- KInSiTe4 [I222]: HSE06 hybrid DFT calculated least direct gap 1.47 eV
- NaSnBr3 [R3c]: r²SCAN+rVV10 largest coupling of a longitudinal thickness vibration 42.8 %, largest longitudinal piezoelectric stress coefficient 1.55 C/m², largest transverse coefficient e31,f of a clamped film 1.17 C/m², largest longitudinal piezoelectric voltage coefficient 426.6 mV m/N, largest harvesting figure e31,f²/ε 4.3 GPa, hydrostatic piezoelectric coefficient 90.7 pC/N
- BeCl2 [P-4m2], temperature: 300: Boltzmann equation in r²SCAN+rVV10 mean lattice thermal conductivity at 300 K by the Boltzmann equation in r2SCAN 19.16 W/(m K), lattice thermal conductivity in its worst direction at 300 K by the Boltzmann equation in r2SCAN 1.34 W/(m K), ratio of the lattice thermal conductivity in r2SCAN with dispersion forces at 300 K in the best direction to that in the worst 20.9, mean width of the phonons, as a share of their frequency, in r2SCAN with dispersion forces at 300 K 1.1 %, share of the lattice thermal conductivity that is tunnelling between modes at 300 K by the Boltzmann equation in r2SCAN 1.00 %
- Lu5CN4 [P4/nmm]: r2SCAN meta-GGA volume 14 Å³/atom
- Y5N3S2 [R-3m]: r2SCAN meta-GGA volume 17 Å³/atom
- Y3Ga8C6 [P6/mmm]: rev-vdW-DF2 volume 17 Å³/atom
- KMn4GeAs2 [P4/mmm]: r2SCAN meta-GGA density 4.71 g/cm³, energy above competing phases 30 meV/atom, cohesive energy 3.36 eV/atom, states at Fermi level 0.36 per eV per atom
- anduoite (RuAs2): r2SCAN meta-GGA lattice thermal conductivity in its best direction at 300 K by the Boltzmann equation in r2SCAN 36.75 W/(m K)
- CaAg4Al8Si [P4mm], (102) surface: r2SCAN meta-GGA surface energy 1.1 J/m2
- W2MnB2 [P4/mbm]: r2SCAN meta-GGA root-mean-square Fermi velocity 4.62 10⁵ m/s, plasma frequency along a 4.28 eV, plasma frequency along b 4.28 eV, plasma frequency along c 3.66 eV
- TiSn7O16 [Cmmm], temperature: 300: Boltzmann equation in PET-MAD, on a structure that the potential relaxed and DFT didn't mean lattice thermal conductivity at 300 K by the Boltzmann equation in a learned potential 24.17 W/(m K), lattice thermal conductivity in its best direction at 300 K by the Boltzmann equation in a learned potential 28.07 W/(m K), lattice thermal conductivity in its worst direction at 300 K by the Boltzmann equation in a learned potential 21.04 W/(m K), ratio of the best direction's lattice thermal conductivity to the worst's at 300 K by the Boltzmann equation in a learned potential 1.33, mean lattice thermal conductivity with one isotope of each element at 300 K by the Boltzmann equation in a learned potential 25.04 W/(m K), mean width of the phonons, as a share of their frequency, at 300 K by the Boltzmann equation in a learned potential 1.00 %
- BeGeSb2 [I-42d]: r²SCAN+rVV10 formation energy 0.0 eV/atom
- LaMoBO6 [P21]: r2SCAN meta-GGA magnetic moment 0.0 μB/atom
- Co2Ga2GeO8 [C2/m], treated as non-magnetic: r²SCAN+U formation energy -1.6 eV/atom
- Ge3P4 [P-43m]: HSE06 hybrid DFT magnetic moment 0.0 μB/atom
- MgZnIn4Ge2P8 [P-42m]: r2SCAN meta-GGA magnetic moment 0.0 μB/atom
- LiTiWO4 [P4122]: r²SCAN+U shear modulus 38 GPa, Young's modulus 100 GPa
- LiLuNi2Zn2 [Cmmm]: r2SCAN meta-GGA formation energy -0.3 eV/atom
- monoclinic SiAs: r²SCAN+rVV10 formation energy -0.1 eV/atom
- ordered Hg0.5Zn0.5O [R-3m]: HSE06 hybrid DFT calculated least direct gap 2.32 eV
- BaMg3Ag2 [P6/mmm], (21-30) surface: r2SCAN meta-GGA surface energy 0.7 J/m2
- Ca6La6ScGa6Al6Hf6SbO48 [R-3]: the Bethe-Salpeter equation (on r²SCAN's bands) binding energy of the lowest singlet exciton by the Bethe-Salpeter equation 0.827 eV, separation of the lowest singlet from the first that isn't dark 702 meV, height of the lowest singlet exciton above the lowest triplet 25.1 meV
- ordered Cs2Hg1.5Zn1.5SiSe6 [C2/c]: HSE06 hybrid DFT calculated band gap 2.2 eV
- CuIn [P63/mmc]: r²SCAN+rVV10, from the Fermi surface mean plasma frequency 9.01 eV
- Tl3GeTe3 [R-3], temperature: 600, bands: hse06, carriers: holes, doping: 19: phonons at Γ and the response to a field (r²SCAN+rVV10) static permittivity, as AMSET was given it 22.8, polar phonon's effective energy 11 meV
- Pd2P3S [P21]: r²SCAN+rVV10 shear modulus 65 GPa, Young's modulus 168 GPa
- Ta4Be2C5 [P-3m1]: r2SCAN meta-GGA volume 10 Å³/atom
- Na3C4S [Immm]: r2SCAN meta-GGA volume 15 Å³/atom
- Nb5MoGa2 [P-4m2]: r2SCAN meta-GGA magnetic moment 0.0 μB/atom
- WSi2O6 [C2/c]: r²SCAN+U (remark: the magnetic order is undecided) largest atomic moment 0.91 μB, magnetisation 0.21 T, lead of parallel spins over the best other order 0.0 meV per magnetic atom
- 2H-SiC [P63mc]: r²SCANh, of the electrons alone, at long wavelengths birefringence 0.062, refractive index 2.529 [experimental value: refractive index 2.6686 (2H, at 500 nm); SiC (6-layer polytype, P63mc): size of the birefringence 0.043 (at 589 nm, Thibault's sodium-light value)]
- Mg6SnO3 [P-3m1], (0001) surface: r2SCAN meta-GGA work function 4.3 eV